Calculated properties

compound; symmetry; method; calculated E_g [eV]; lab value
NaAlS2; I-42d, #122; DFT-HSE06; 4.8; -
YCuS2; P2_1/c, #14; DFT-HSE06; 2.2; -
cesium bismuthide; Fm-3m, #225; DFT-HSE06; 1.0; band gap = 0.55 eV (β)
SrLu2TiO6; P21; DFT-HSE06; 4.9; -
Tl2AlCrF6; I4/mmm, #139; r2SCANh; 1.4; -
rubidium tin bromide; Pnma, #62; DD-RSH-CAM with spin-orbit coupling; 1.9; -
BaLa2O4; R-3m, #166; DFT-HSE06; 4.4; -
ZnIn3AsSe4; P1; DFT-r2SCAN; 1.3; -
orthorhombic barium vanadium sulfide; -; HSE06+D3; 1.6; -
Sr2CaF6; P-3m1, #164; DD-r2SCANH with spin-orbit coupling; 12.2; -
TlFeF4; P21/c; DFT-PBE; 1.3; -
RbK4I4Br; I4/m, #87; G0W0 with spin-orbit coupling; 6.3; -
LuBi2O4I; P4/mmm, #123; DD-RSH-CAM with spin-orbit coupling; 2.3; -
LiSnN; P6_3mc, #186; rev-vdW-DF2; 1.0; -
LaSbOSe2; P2/c, #13; DD-r2SCANH with spin-orbit coupling; 1.1; LaSbOSe2 (P4/nmm): band gap = 1.0 eV (powder, diffuse reflectance)
ordered Mg0.5Hg0.5Te; I-42d, #122; r2SCAN+rVV10; 1.3; -
Rb2NaGaAs2; Ibam, #72; DD-r2SCANH with spin-orbit coupling; 1.9; -
V2O2N; C2/m, #12; DFT-r2SCAN; 0.0; -
CaAl2SiO6; Cc; DD-r2SCANH; 8.6; -
Ba2LaAs2; R-3m; r2SCAN+rVV10; 0.0; -
KTcAgH9; Amm2, #38; DFT-r2SCAN; 2.9; -
manganese dioxide; I4/m, #87; DFT-HSE06; 3.0; band gap = 1.3 eV (α)
Au2In3Pb; Pn-3m, #224; DFT-r2SCAN; 0.0; -
Pb2LuSbO6; R3; DD-r2SCANH with spin-orbit coupling; 4.4; -